Compound, Symmetry, System, experimental value, Method, Remark, Result
Cs₂Cd₂SSe₂, "C2/m, No. 12", "+2% biaxial strain in the (100) plane, other dimensions held", -, DFT-PBEsol, -, lowest optical phonon at the zone centre (negative if imaginary) 23.23 cm⁻¹
HfZrO₄, "Pc, No. 7", -, -, DSH+SOC, -, theoretical smallest direct gap 6.906 eV
InGa₃Te₂Se₂, "R3m, No. 160", -, -, rVV10, -, volume 29.7 Å³/atom
SrGe₂Te₃, "P3̄m1, No. 164", on the lattice of SrSn2Te3, -, DFT-HSE06, -, theoretical smallest direct gap 1.643 eV
VRh, P4/mmm, -, -, DFT (LDA), -, energy of formation -0.37 eV/atom
Al₄NP₃, "R3m, No. 160", -, -, GFN1-xTB (tight binding), -, elastic constant C44 30.26 GPa; Poisson's ratio (Hill average) 0.294; Vickers hardness (empirical estimate) 5.242 GPa; longitudinal speed of sound in a polycrystal 7.194 km/s; transverse speed of sound in a polycrystal 3.886 km/s; elastic Debye temperature 480.6 K
V₇Cr, "I4/mmm, No. 139", -, -, DFT (LDA), -, volume 12.3 Å³/atom
La2Ti2O7, C2/m, -, La2Ti2O7 (P21): volume = 12.65 Å³/atom (diffraction), DFT (LDA), -, volume 15.8 Å³/atom
CdHg₃S₃Te, "Pmn2₁, No. 31", -, -, PET-OMat-S+D3(BJ) (machine-learned potential), -, volume 27.9 Å³/atom
PdAuAg, I4mm, -, -, DFT-PBEsol, -, phonon-limited resistivity at 300 K 2.3 μΩ cm
K2NiF4-type Ca₂SiO₄, -, +0.8% uniaxial strain along [110], -, r2SCAN+D4, -, "energy relative to the unstrained cell 0.645 meV/atom; uniaxial stress, positive in tension 2.441 GPa"
Sr₂CdP₂, "Cmc2₁, No. 36", -, -, DFT-PBEsol, without LO-TO splitting, top optical phonon 265 cm-1